Zn₃CdS₃Se [R3m], +2% biaxial strain in the (0001) plane
functional: DFT-PBEsol
remark: doubtful
average high-frequency dielectric constant: 6.579
long-wavelength index of refraction (isotropic average): 2.565

Cs2AgTlCl6 [P4/mmm]
functional: DFT-PBEsol
E_f: -1.26 eV per atom

NiCuAl2 [P3m1]
functional: DFT (LDA)
DOS within ~0.2 eV of E_F: 0.423 states/eV per atom
average Fermi velocity: 5.549 10⁵ m/s

Zr3GeO8 [Pmmm]
functional: PET-MAD-S 1.6 (machine-learned potential)
remark: without LO-TO splitting
highest phonon wavenumber at q = 0 (without LO–TO splitting): 845 1/cm

ZnFe₂LiAs₂ [Pmma], +2% biaxial strain in the (001) plane
functional: PET-OMAD-S (machine-learned potential)
strain energy: 5.945 meV atom⁻¹
average of the two in-plane principal stresses (tension taken as positive): 3.374 GPa

W₃NbSe₈ [P6̄m2]
functional: GFN1-xTB (tight binding)
DOS within ~0.4 eV of E_F: 0.320 states/eV per atom
Hill shear modulus: 29.11 GPa
Young's modulus (Voigt–Reuss–Hill average): 74.04 GPa
single-crystal elastic constant C11: 153.6 GPa
single-crystal elastic constant C12: 27.72 GPa
single-crystal elastic constant C13: 14.02 GPa

WSnO₅ [Cc], -1% uniaxial strain along [010]
functional: PET-OMat-S (machine-learned potential)
volume: 12.6 Å³ per atom

GeFe₂O₄ [Fd3̄m]
functional: optB86b-vdW
magnetization M: 1.14 μ_B/atom

Al₂InYN₄ [P2/m]
functional: DFT-PBEsol
volume: 10.8 Å³ per atom

GaB₄N₅ [R3m], +1% biaxial strain in the (10-10) plane
functional: optB88-vdW
theoretical E_g^dir: 2.780 eV

NaScO2 [I41/amd]
functional: DFT-HSE06
theoretical E_g: 5.33 eV

HfSiTe [P4/nmm]
functional: DFT-PBEsol
remark: without LO-TO splitting
highest phonon wavenumber at q = 0 (without LO–TO splitting): 323 1/cm

Nb₂As₃ [C2/m]
functional: rSCAN
remark: doubtful: the average over energy may be far from the value at the Fermi level itself, and can even change the other way
DOS within ~0.2 eV of E_F: 0.467 states/eV per atom

Ba2Ca3As2O2 [I4/mmm]
functional: DFT-PBE
remark: doubtful: it includes the strain energy of another functional's geometry
E_f: -1.79 eV per atom

TiHfCSi [R3m]
functional: DFT-PBE
DOS within ~0.2 eV of E_F: 0.414 states/eV per atom
average Fermi velocity: 4.671 10⁵ m/s

LiInTe [Pnma], on the lattice of NaLiTe
functional: DFT-PBEsol
mean nearest-neighbor separation: 2.892 Å
mean bond length between the In site and its 16 nearest neighbours: 3.522 Å

BaSrRuHfO6 [F-43m]
functional: DFT-PBEsol
magnetization M: 0.20 μ_B/atom

413 MAX phase AlTi₄N₃, +3% biaxial strain in the (0001) plane
functional: DFT-PBEsol
strain energy: 27.45 meV atom⁻¹
average of the two in-plane principal stresses (tension taken as positive): 12.62 GPa

BaNCSCl [P2₁/m]
functional: DFT-PBE
cell parameter a: 5.887 Å
cell length b: 4.647 Å
lattice constant c: 8.975 Å
density ρ: 3.159 g/cm^3
mean nearest-neighbor separation: 2.011 Å
β (conventional cell): 98.69 degrees
expt.: a = 5.886, b = 4.658, c = 8.644 Å (single crystal, single-crystal X-ray diffraction, on the paper's own axes)

HfSn3Se6S2, sheet, -1.5% biaxial strain in its plane
functional: DFT-PBE
theoretical E_g: 0.26 eV

alpha-GeTe [R3m], -2.4% biaxial strain in the (10-10) plane, other dimensions held
functional: PET-OMAD-S (machine-learned potential)
remark: without LO-TO splitting
highest phonon wavenumber at q = 0 (without LO–TO splitting): 77 1/cm
expt.: unstrained GeTe (rhombohedral, R3m): highest zone-centre phonon 123 cm⁻¹ (A1 mode, Raman)

2H-WSSe [P63mc]
functional: HSE06@PBE
theoretical E_g^dir: 2.235 eV
expt.: WSSe (alloy, P63/mmc): optical gap 1.77 eV (1 layer, micro-photoluminescence peak)

MoCr2Pb6 [C222]
functional: DFT-PBEsol
remark: not the ground state; doubtful
DOS within ~0.2 eV of E_F: 0.653 states/eV per atom
spin polarisation near the Fermi level: 18.19 %
largest atomic spin magnetic moment: 3.519 μ_B

TiAgAl2 [P4/mmm]
functional: DFT (LDA)
volume: 15.3 Å³ per atom